We ran r2SCAN on FeTi₂N [P6₃/mmc, No. 194] (remark: doubtful) and found that its C44 is 52.14 GPa, its μ_orb of the most magnetic element is 0.049 μB, its Poisson's ratio from the Hill-averaged bulk and shear moduli is 0.285, its longitudinal sound velocity vl (polycrystalline) is 6.327 km/s, its polycrystalline transverse sound velocity is 3.469 km/s and its elastic Debye temperature θD is 502.1 K.
We ran PBEsol on AlCo₃Ti₂ [P4/mmm, No. 123] and found that its electronic DOS in a window of about ±0.2 eV centered on the Fermi energy is 0.777 states/eV per atom, its spin polarization near EF is 26.87 % and its maximum local spin moment is 0.848 μB.
When SrSiV₂O₈ [P3̄m1, No. 164] is calculated with PET-MAD-S 1.6+D3(BJ) (machine-learned potential) (remark: without LO-TO splitting), the top zone-centre optical mode is 1034 cm⁻¹.
We ran MACE-MPA-0+D3(BJ) (machine-learned potential) on HfSn2S6 [C2/m] and found that its formation enthalpy is -0.91 eV per atom.
When BiAg₂F₈ [C2/m, No. 12] is calculated with rev-vdW-DF2, the formation enthalpy is -1.59 eV per atom.
When rock-salt caesium chloride [Fm3̄m, No. 225] is calculated with WC, the bulk modulus K is 14 GPa. Experimentally, CsCl (Pm-3m) has a bulk modulus of 18.2 GPa (295 K, average of room-temperature measurements in Landolt-Börnstein).
When Sr4Zr3TiO12 [P4/mmm] (at 2 GPa) is calculated with PBEsol, the atomic volume is 13.4 Å^3/atom.
We ran HSE06 on Mo₃Sb [Pm3̄n, No. 223] and found that its calculated band gap Eg is 0.00 eV.
When W₃Ta₂Nb₃ [Immm, No. 71] is calculated with PBEsol, the formation enthalpy is -0.04 eV per atom.
When AlAgZr [P6̄2m, No. 189] is calculated with HSE06, the calculated band gap Eg is 0.00 eV.
When PtLaSbO₆ [P312, No. 149] (-2.4% biaxial strain in the (10-10) plane) is calculated with LDA, the calculated smallest direct gap is 2.418 eV.
We ran PET-MAD-S 1.6 (machine-learned potential) on MoNb₂O₈ [Cmm2, No. 35] (-1.2% uniaxial strain along [010]) and found that its atomic volume is 14.0 Å^3/atom.
We ran SevenNet-0 (machine-learned potential) on MoTaSi₂C₄ [P3m1, No. 156] and found that its formation enthalpy is -0.04 eV per atom.
When GaInSc₆N₈ [C2, No. 5] is calculated with PET-OMAD-S (machine-learned potential), the atomic volume is 11.1 Å^3/atom.
When MnCu₃Se₂S₂ [Cmm2, No. 35] is calculated with r2SCAN, the formation enthalpy is -0.43 eV per atom.
When CO2 [Cc] is calculated with PBEsol, the calculated smallest direct gap is 7.237 eV.
We ran PBE+U on TiCoAgO₄ [Pnma, No. 62] and found that its formation enthalpy is -1.90 eV per atom.
We ran PBEsol on Ni₂PdPt₂Co₃ [Pmmm, No. 47] (+2.4% uniaxial strain along [001], other dimensions held) and found that its net magnetic moment μ is 1.03 μB per atom.
We ran r2SCAN+D3(BJ) on C₅₀H₆₀N₄S₂ [P1̄, No. 2] (at 2 GPa) (remark: without LO-TO splitting) and found that its top zone-centre optical mode is 3222 cm⁻¹.
When PdCaF₅ [Immm, No. 71] is calculated with r2SCAN, the formation enthalpy is -2.62 eV per atom.
When Ga₈RuU₂ [P4/mmm, No. 123] (+0.8% uniaxial strain along [001]) is calculated with HSE06 (remark: not the ground state), the calculated band gap Eg is 0.00 eV.
We ran r2SCAN on ScAl2C6 [P6/mmm] (on the lattice of ScAl2B6) and found that its mean distance to the closest neighbouring atom is 1.786 angstrom and its C-site bond length averaged over the 3 nearest neighbours is 1.755 angstrom.
When C₂H₉N₄O₄P [Cc, No. 9] is calculated with LDA, the calculated band gap Eg is 4.89 eV.
We ran PBEsol+SOC on C14H24N2NiO15P4 [C2/c] (at 1.5 GPa) and found that its calculated band gap Eg is 1.85 eV.
We ran r2SCAN on Sc₄AsTe₄ [I4/m, No. 87] and found that its electronic DOS in a window of about ±0.2 eV centered on the Fermi energy is 0.400 states/eV per atom.
When HoNaS₂ [R3̄m, No. 166] is calculated with HSE06 (remark: not the ground state), the maximum local spin moment is 3.953 μB.
When Ca₂SSe [I4̄2d, No. 122] is calculated with r2SCAN, the bulk modulus K is 38 GPa.
We ran GFN1-xTB (tight binding) on PbGeSi₄N₈ [I4̄, No. 82] (+3% shear strain between [100] and [001]) and found that its electron band mass is 0.82 m0.
We ran PET-OMAD-S (machine-learned potential) on Al₂ZnW [I4/mmm, No. 139] and found that its lowest optical phonon frequency at Γ (imaginary shown as negative) is 121.2 cm⁻¹.
We ran PET-OMat-S (machine-learned potential) on MgMnSe2 [P-4m2] (+2% biaxial strain in the (001) plane) and found that its atomic volume is 26.5 Å^3/atom.
We ran SevenNet-l3i5+D3(BJ) (machine-learned potential) on InCdAgSe₃ [Cm, No. 8] (Cm order with 57% unlike pairs) and found that its formation enthalpy is -0.41 eV per atom.
We ran r2SCAN+D3(BJ) on Hf2Sn3S4Se6 [P3m1] and found that its length of lattice vector a is 3.734 angstrom, its unit cell dimension c is 30.51 angstrom, its ρ is 5.926 g cm⁻³, its mean distance to the closest neighbouring atom is 2.631 angstrom, its min. Hf–1NN distance is 2.560 angstrom and its longest Hf–neighbour distance in the first coordination sphere is 2.661 angstrom.